Computed values

CoIrPt2CuAl5 in Pm; revTPSS (remark: doubtful: it includes the strain energy of another functional's geometry); energy of formation -0.72 eV per atom
Fe5Co6Pt2Ni in P4mm; PBEsol; lattice constant a 2.803 Å; lattice constant c 20.50 Å; density 11.15 g/cm³; mean distance to the nearest neighbour 2.423 Å
TiSnSe4 in P2/m, ε_biax = -3% in the (100) plane, all other strains zero; PBE+D3(BJ); density of states within about 0.2 eV of the Fermi level 0.263 states/eV per atom; energy relative to the unstrained cell 19.19 meV/atom; mean in-plane stress, positive in tension -4.481 GPa
SrCaZrTiO6 in I-4, +2% uniaxial strain along [100]; PET-MAD-S 1.6+D3(BJ) (machine-learned potential); volume 12.5 Å³ per atom
HfZrTiN3 in P3m1, +0.5% [0001] uniaxial strain; rev-vdW-DF2; density of states within about 0.2 eV of the Fermi level 0.355 states/eV per atom
antifluorite Li2Te in Fm-3m; rSCAN (remark: without LO-TO splitting); top optical phonon 299 cm⁻¹
Bi2Pb2O7 in Fd-3m; r2SCAN; volume 15.6 Å³ per atom
HfV3N4 in P4/mmm, lattice parameters set to HfTi3N4 values; PBEsol; mean distance to the nearest neighbour 2.046 Å; mean distance from the V site to its 6 nearest neighbours 2.146 Å
HfSiN in Cmmm; PET-OMat-S (machine-learned potential) (remark: without LO-TO splitting); top optical phonon 679 cm⁻¹
NbWTe4 in P-6m2, -1% [1-100] uniaxial strain; PBE; density of states within about 0.2 eV of the Fermi level 0.554 states/eV per atom
diamond-cubic Ge; LDA; Vickers hardness (empirical estimate) 7.147 GPa; longitudinal speed of sound in a polycrystal 4.962 km/s; transverse speed of sound in a polycrystal 2.990 km/s; elastic Debye temperature 347.2 K [experiment: microindentation hardness = 800 kgf/mm² (single crystal), longitudinal speed of sound = 5400 m/s (low frequency), transverse speed of sound = 3.26 km/s, Debye temperature = 374 K (diamond, 300 K)]
HfPtSe4 in P2/m; PBE+D3(BJ); energy of formation -0.76 eV per atom
Ba2FeTeO6 in Fm-3m; PBEsol; net moment 0.42 μB per atom
AuBe5-type HfNi5; SevenNet-0 (machine-learned potential); volume 12.3 Å³ per atom
Ti4CN3 in Pmmm, -3% equibiaxial strain in (010); PET-MAD-S 1.6 (machine-learned potential); volume 9.2 Å³ per atom
TaSe2, atomically thin sheet, ΔL/L0 = +2% along the in-plane direction orthogonal to a shortest lattice vector, other dimensions clamped; PET-MAD-S 1.6 (machine-learned potential); energy relative to the unstrained cell 3.276 meV/atom; uniaxial stress, positive in tension 1.495 N/m
SnGe7S2Se6 in Pm, +0.8% biaxial strain in the (001) plane; PBEsol; mean electron mass 0.23 electron masses
γ-CuI, -2.25% equibiaxial strain in (111); PBEsol; lowest optical phonon at the zone centre (negative if imaginary) 153.2 cm⁻¹
SrCuSb in P63/mmc; revPBE; volume 27.5 Å³ per atom
B4 MgO; HSE06; theoretical smallest direct gap 4.997 eV [experiment: MgO (Fm-3m): band gap = 7.7 eV (approximate)]
ordered In0.25Ga0.75Te0.5Se0.5 in P3m1; r2SCAN+D3(BJ); theoretical smallest direct gap 0.282 eV
Janus SnSSe in P3m1, ε_biax = +1.5% in the (0001) plane, all other strains zero; LDA (VWN); hole mass (harmonic mean over directions) 0.528 m_e
Li5PS4Cl2 in Amm2, -1.5% [010] uniaxial strain; r2SCAN; hole mass (harmonic mean over directions) 1.328 m_e
Cd4SbB3O10 in Cm, -1% equibiaxial strain in (010); PBE; theoretical smallest direct gap 2.779 eV
SrHfO3 in Imma; HSE06; theoretical band gap 5.50 eV [experiment: SrHfO3 (cubic perovskite, Pm-3m): band gap = 6.1 eV]
Fe in I4/mmm; r2SCAN+rVV10; volume 11.3 Å³ per atom [experiment: Fe (Im-3m): volume = 11.76 Å³/atom (298 K, diffraction)]
Ba2MnCdO4 in P4/mmm, +2.4% equibiaxial strain in (001); PBE; net moment 0.00 μB per atom
ordered Si0.5Ge2.5N4 in I-4, +2% equibiaxial strain in (001); PBE; mean electron mass 0.23 electron masses
ordered In0.5Ga0.25Al0.25N in Pm, +1% [010] uniaxial strain; HSE06@PBE; theoretical smallest direct gap 1.701 eV
BiSbS3, atomically thin sheet; HSE06 (remark: doubtful); electron affinity 4.99 eV
ScInN2 in P4/mmm, -1% uniaxial strain along [110]; PET-MAD-S 1.6 (machine-learned potential); lowest optical phonon at the zone centre (negative if imaginary) 166.0 cm⁻¹
NbWS2Te2 in P3m1; optB86b-vdW; density of states within about 0.2 eV of the Fermi level 0.646 states/eV per atom